First-principles data

Compound  Symmetry  Case  Theory  Remark  Result  lab value
CaZn3O4  P-4m2  -  BLYP  -  lowest q = 0 optical phonon frequency ν_opt (minus sign if imaginary) 100.1 cm^-1  -
InAl2P2Sb  P3m1  +1.2% biaxial strain in the (0001) plane  PET-OMAD-S (machine-learned potential)  -  mean atomic volume 25 Å³ per atom  -
Sb₂Se₅Sn  P1  -2.4% biaxial strain in the (001) plane, other dimensions held  rVV10  without LO-TO splitting  highest phonon wavenumber at q = 0 (without LO–TO splitting) 230 cm^-1  -
K₂NaAlF₆ (dipotassium sodium aluminum hexafluoride)  Fm3̄m  -  DFT (PBEsol)  without LO-TO splitting  highest phonon wavenumber at q = 0 (without LO–TO splitting) 588 cm^-1  highest zone-centre phonon 590 cm⁻¹ (infrared band)
Ga₂IrSc  Cmcm  at 1.5 GPa  optB88-vdW  -  D(E) averaged from about 0.2 eV below to about 0.2 eV above EF 0.610 states/eV per atom  -
Al₆AsNP₄  P3m1  -  DFT (PBEsol)  -  bulk modulus B 90 GPa  -
HfSe₃ (hafnium triselenide)  P2₁/m  +1.5% uniaxial strain along [010], other dimensions held  r2SCAN+D3(BJ)  -  average nearest-neighbour interatomic distance 2.535 Å; shortest Hf nearest-neighbour distance 2.717 Å; maximum distance from Hf to its first-shell neighbors 2.875 Å  -
CsHO  Cmc21  -  DFT (PBEsol)  -  lowest q = 0 optical phonon frequency ν_opt (minus sign if imaginary) 58.94 cm^-1; mean high-frequency relative permittivity 3.120; long-wavelength refractive index n∞ averaged over polarisation directions 1.766  -